crystal, space group, theory, predicted lowest Ce³⁺ 4f → 5d excitation energy [eV]
LuCuO2, R-3m, "PBEsol ΔSCF, scaled to measurement", 2.88